PET-OMAD-S (machine-learned potential) gives ZrW$_5$N$_6$ (space group P$\bar{3}$m1, no. 164) (remark: doubtful: the cell is unstable against strain in DFT) an elastic constant C11 of 291.6 GPa, an elastic constant C12 of 301.8 GPa, an elastic constant C13 of 220.8 GPa, an elastic constant C33 of 395.2 GPa and an elastic constant C44 of 138.0 GPa.
DFT (PBEsol) predicts that KAgMgS$_2$ (space group P2/c, no. 13) has a formation energy of -1.0 eV/atom.
DFT (PBEsol) gives Sc$_2$InN$_3$ (space group P$\bar{3}$m1, no. 164) (+0.5% uniaxial strain along [0001]) an energy relative to the unstrained cell of 0.274 meV/atom and a uniaxial stress, positive in tension of 1.719 GPa.
DFT (r2SCAN) gives TiGe (space group P6$_3$/mmc, no. 194) a density of states within about 0.2 eV of the Fermi level of 0.388 states/eV per atom and a mean Fermi velocity of 3.887 10⁵ m/s.
PET-OMAD-S (machine-learned potential) gives AuAlS2 (space group R-3m) a shear modulus (Hill average) of 25.98 GPa, a Young's modulus (Hill average) of 70.70 GPa, an elastic constant C11 of 107.2 GPa, an elastic constant C12 of 40.93 GPa, an elastic constant C13 of 56.62 GPa and an elastic constant C33 of 341.5 GPa.
DFT (PBEsol) predicts that Ca$_2$Co$_3$Zn (space group R$\bar{3}$m, no. 166) has a volume of 16 Å³/atom.
SevenNet-l3i5 (machine-learned potential) predicts that CuAg$_2$SnTe$_4$ (space group I$\bar{4}$2m, no. 121) has a lowest optical phonon at the zone centre (negative if imaginary) of 29.76 cm⁻¹.
AM05 gives MoRu$_3$Al$_2$ (space group P4/mmm, no. 123) a formation energy of -0.5 eV/atom.
DFT (r2SCAN) gives ordered AlAs$_{0.4}$Sb$_{0.6}$ (space group Imm2, no. 44) (remark: without LO-TO splitting) a highest zone-center phonon frequency of 352 cm-1.
DFT (r2SCAN) predicts that ordered InAs$_{0.25}$P$_{0.75}$ (space group Cm, no. 8) has a volume of 26 Å³/atom.
r2SCAN+D3(BJ)-ATM predicts that BaCdMgTe$_3$ (space group Cmcm, no. 63) has a hole mass (harmonic mean over directions) of 0.608 m_e.
rVV10 predicts that Sr2Au (space group P-3m1) has a density of states within about 0.4 eV of the Fermi level of 0.768 states/eV per atom.
DFT (PBEsol) gives LaYGa$_2$In$_2$ (space group P$\bar{3}$m1, no. 164) (remark: without LO-TO splitting) a highest zone-center phonon frequency of 199 cm-1.
DFT (PBEsol) predicts that Ta2Co3Ru3 (space group Fmmm) has a bulk modulus of 287 GPa.
TASK gives lithium barium orthosilicate (space group I$\bar{4}$2m, no. 121) (remark: doubtful) a mean electron effective mass of 1.01 m_e.
DFT (PBEsol) gives Be$_3$CdZn$_2$Te$_6$ (space group P3m1, no. 156) an elastic constant C13 of 27.63 GPa, an elastic constant C33 of 118.5 GPa, an elastic constant C44 of 20.91 GPa, a Poisson's ratio (Hill average) of 0.283, a longitudinal speed of sound in a polycrystal of 3.957 km/s and a transverse speed of sound in a polycrystal of 2.175 km/s.
B3LYP predicts that lime (calcium oxide) has a volume of 14 Å³/atom. Experiment gives it a volume of 13.97 Å³/atom (293 K, diffraction).
hybrid DFT (HSE06) predicts that WNbC$_2$ (space group Pmm2, no. 25) (on the lattice of WMoC2) has a calculated band gap of 0.0 eV.
DFT (PBEsol) gives TaGaCo$_2$ (space group I4/mmm, no. 139) a density of states within about 0.4 eV of the Fermi level of 0.542 states/eV per atom, a spin polarisation near the Fermi level of -6.53 %, a highest zone-centre vibration of the computed cell of 246.7 cm⁻¹ and a largest spin moment on one atom of 0.981 μB.
DFT (r2SCAN) predicts that BeCd2ZnS4 (space group R3m) (-1.2% uniaxial strain along [11-20]) (remark: without LO-TO splitting) has a highest zone-center phonon frequency of 608 cm-1.
DFT (PBEsol) gives Mo$_2$CoB$_2$ (space group Immm, no. 71) (+1% biaxial strain in the (001) plane) a density of states within about 0.2 eV of the Fermi level of 0.530 states/eV per atom, an energy relative to the unstrained cell of 4.071 meV/atom and a mean in-plane stress, positive in tension of 6.428 GPa.
DFT (r2SCAN) predicts that RbKZn2P2 (space group P-3m1) has a hole mass (harmonic mean over directions) of 0.220 m_e.
BKS (force field) gives α-cristobalite SiO2 (space group P41212) a volume of 13 Å³/atom. As measured, it has a volume of 14.40 Å³/atom (338 K, diffraction).
DFT (PBEsol) predicts that scandium aluminate (space group Pmn2$_1$, no. 31) has a formation energy of -3.1 eV/atom.